Simulation summary

formula, space group, system, theory, remark, volume [Å³/atom], measured
KRbMg3GeP4, P2, +2.4% [001] uniaxial strain, PBEsol, -, 24.9, -
NaYS2 (sodium yttrium sulfide), R-3m, -, r²SCAN, -, 22.7, "volume = 22.49 Å³/atom (302 K, diffraction)"
La2SbSe, C2/m, -, HSE06, -, 31.4, -
BaIrF6, R-3m, -, PBEsol, -, 14.5, "BaIrF6 (R-3): volume = 14.38 Å³/atom (293 K, diffraction)"
InMg, P4/mmm, -, PET-OMat-S (machine-learned potential), -, 23.5, volume = 23.03 Å³/atom (diffraction)
Hf3MoCN3, Pm-3m, -, r²SCAN, -, 11.6, -
Sr4Au2N, I4/mmm, -, r2SCAN+SOC, -, 29.3, -
K2CdZrO4, I-4, -, MACE-MPA-0 (machine-learned potential), doubtful: it relaxed to a cell whose proportions differ from the given one's by over 8%, 19.9, -